Simulation summary

Within vdW-DF3-opt2, rhombohedral BaTiO$_3$ is found to have a volume of 13.0 Å³/atom. As measured, it has a volume of 12.84 Å³/atom (diffraction). α-quartz GeO2 (P3121) was studied in rigid-ion Morse (force field), where its volume equals 16.6 Å³/atom. Measurements on GeO2 (P3121) find a volume of 13.54 Å³/atom (298 K, diffraction). BaHfP2 (R-3m) was studied in DFT (r2SCAN), where its volume equals 24.5 Å³/atom. Sc2SbSe (R-3m) was studied in mBEEF, where its volume equals 22.9 Å³/atom.